Formula	Symmetry	Case	Theory	Volume [Å³/atom]	experiment
thortveitite-type Cd2As2O7	C2/m	+1.5% biaxial strain in the (001) plane	PET-MAD-S 1.6 (machine-learned potential)	13.9	unstrained Cd2As2O7 (C2/m): volume = 13.55 Å³/atom (293 K, diffraction)